| Formula | Symmetry | Case | Theory | Cell volume per atom [Å³ per atom] | experiment |
|---|---|---|---|---|---|
| Au2InSn3 | P-4m2 | - | SOGGA | 24.0 | - |
| B2PSb | R3m, no. 160 | (11-20) biaxial strain, ε = +3% | PET-OMat-S (machine-learned potential) | 15.7 | - |
| Re2CoSn3 | Cmmm | - | SevenNet-0 (machine-learned potential) | 20.0 | - |
| BAl2As3 | P3m1, no. 156 | - | r2SCAN-L | 19.9 | - |
| TaNbMoRh | P4mm, no. 99 | - | r²SCAN | 16.3 | - |
| NbPdGe | I4/mmm, no. 139 | - | r²SCAN | 16.0 | - |
| AgRu2 | P6_3/mmc, no. 194 | - | PBEsol | 14.5 | - |
| BaAu2ZnIn | F222, no. 22 | - | r2SCAN+SOC | 24.5 | - |
| Au3Pd2 | Immm, no. 71 | - | PBEsol | 16.0 | - |
| beta-Zn2P2O7 | - | - | LDA | 10.5 | Zn2P2O7 (C2/c): volume 11.02 Å³/atom (350 K, diffraction) |
| CuAgGeS2Te | Cm, no. 8 | (010) biaxial strain, ε = +3% | r2SCANh | 23.8 | - |
| Sr4Bi2O | I4/mmm, no. 139 | - | LDA | 29.5 | - |